Computed values

PET-OMat-S (machine-learned potential) gives WMoN₃F₃ (Cm, #8) (-1.2% biaxial strain in the (100) plane) an energy relative to the unstrained cell of 3.098 meV/atom and a mean in-plane stress, positive in tension of -2.764 GPa. rSCAN predicts that ordered Al₀.₅Ga₀.₅N (P3m1, #156) has a calculated smallest direct gap of 3.318 eV. GW (G₀W₀@PBEsol) predicts that vacancy-ordered double perovskite Cs₂TeCl₆ has a calculated band gap of 4.18 eV. Experimentally, Cs2TeCl6 (Fm-3m) has an optical gap of 2.51 eV (powder, optical absorption edge). TPSS gives TiTaGe₂Si₂ (F222, #22) a density of states within about 0.2 eV of the Fermi level of 0.287 states/eV per atom. LAK predicts that hexagonal PdTe has a formation energy of -0.31 eV/atom. Experiment gives it a formation enthalpy of -39 kJ/mol, or -0.2 eV/atom (298 K). PET-OMat-S (machine-learned potential) predicts that ScBiFe2O6 (R3) (remark: without LO-TO splitting) has a highest zone-center phonon frequency of 609 cm-1. r2SCAN meta-GGA predicts that HfB₂ (P6/mmm, #191) (at 16 GPa) has a lattice constant a of 3.081 Å, a lattice constant c of 3.405 Å, a density of 11.87 g/cm³, a mean distance to the nearest neighbour of 2.007 Å and a mean distance from the Hf site to its 12 nearest neighbours of 2.462 Å. Measurements on HfB2 (ZrB2 type, hexagonal, P6/mmm) at ambient pressure find a = 3.141, c = 3.47 Å (X-ray diffraction). Measurements on HfB2 (hexagonal, P6/mmm) at ambient pressure find a density of 11.19 g/cm³ (theoretical density). optB88-vdW gives YTaO4 (Cmmm) a calculated smallest direct gap of 2.562 eV. In experiments on YTaO4 (C2/c), the optical gap is 5.0 eV (single crystal, absorption edge from Tauc plots of polarized transmittance). revPBE+D3(BJ) predicts that a 2D slab of GaS has a lowest optical phonon at the zone centre (negative if imaginary) of 66.50 cm⁻¹. r2SCAN meta-GGA gives RuCo3Si4 (R3) a density of states within about 0.2 eV of the Fermi level of 0.457 states/eV per atom, a spin polarisation near the Fermi level of -46.11 % and a largest spin moment on one atom of 0.566 μB. DFT-LDA gives a 2D slab of In₅GaS₆ (on the lattice of In5GaSe6) a calculated smallest direct gap of 1.298 eV. GGA-PBE predicts that Sc₃Ta₃Cd₂ (P4̄m2, #115) (+2% biaxial strain in the (100) plane) has a volume of 20.6 Å³/atom. rev-vdW-DF2 predicts that NbPt₃SSe₇ (P3m1, #156) has a calculated band gap of 0.00 eV. RPBE gives rock-salt ZnO (Fm3̄m, #225) (+1.6% biaxial strain in the (001) plane, other dimensions held) a mean electron effective mass of 0.19 m_e. When unstrained ZnO (phase not stated) is measured, the electron mass is 0.24 m_e (single crystal, bare mass, above LO phonon frequency, Faraday effect). GFN1-xTB (tight binding) predicts that Ga4PAs2Sb (Pm) has an elastic Debye temperature of 275.9 K. r2SCAN meta-GGA gives alpha-MgH2 (P42/mnm) (remark: without LO-TO splitting) a highest zone-center phonon frequency of 1517 cm-1.